formula & symmetry & system & theory & result & measured \\
\hline
Zr₂Si₄C₅ & #166 & - & rVV10 & lattice constant a 3.153 Å; lattice constant c 46.66 Å; density 4.401 g/cm³; mean distance to the nearest neighbour 2.013 Å & - \\
ordered CdS₀.₅Se₀.₅ & #6 & - & DFT-PBE & hole mass (harmonic mean over directions) 0.271 m_e & - \\
Mg₂PtPb & #194 & pressure: 1 GPa & EAM (force field) & volume 23 Å³/atom & - \\
Fe₄Co₃Pd & #229 & - & SevenNet-l3i5 (machine-learned potential) & volume 12 Å³/atom & - \\
Si₂CGe & #115 & - & revPBE & formation energy 0.3 eV/atom & - \\
Al3BSb2As2 & Pmm2 & - & PBE+D3 & bulk modulus 67 GPa & - \\
Ga₂Al₂N₃P & #6 & - & PET-OMAD-S (machine-learned potential) & bulk modulus 143 GPa & - \\
In₂GaAlO₆ & #187 & under biaxial strain of +3% in the (112̄0) plane & DFT-PBE & volume 12 Å³/atom & - \\
Gd₄Ni₂PtC₅ & #12 & - & PBE+U & volume 16 Å³/atom & - \\
Y₂Sc₂InN₅ & #160 & - & PET-OMAD-S (machine-learned potential) & shear modulus (Hill average) 111.3 GPa; Young's modulus (Hill average) 276.4 GPa; elastic constant C11 340.9 GPa; elastic constant C12 103.4 GPa; elastic constant C13 92.68 GPa; elastic constant C33 343.1 GPa & - \\
KH₂PO₃S & #8 & under biaxial strain of +2% in the (100) plane & DFT-PBEsol & energy relative to the unstrained cell 0.955 meV/atom; mean in-plane stress, positive in tension 0.713 GPa & - \\
SrCaFeTaO₆ & #216 & - & SCAN & largest spin moment on one atom 4.156 μB & - \\
ZnS & #186 & under biaxial strain of +1% in the (0001) plane & DFT-PBEsol & volume 19 Å³/atom & unstrained ZnS (16-layer polytype, P63mc): volume = 19.78 Å³/atom (diffraction) \\
Co₄Ag & #5 & shear strain of +6.75% between the [100] and [010] directions & EAM (force field) & energy relative to the unstrained cell 8.321 meV/atom; shear stress 3.072 GPa & - \\
hcp Hf & #194 & pressure: 4.5 GPa & CHGNet 0.3.0 (machine-learned potential) & volume 21 Å³/atom & Hf (P63/mmc) at ambient pressure: volume = 22.35 Å³/atom (diffraction) \\
Ca₂SbNbTe₆ & #164 & - & PET-OMat-S (machine-learned potential) & formation energy -0.5 eV/atom & - \\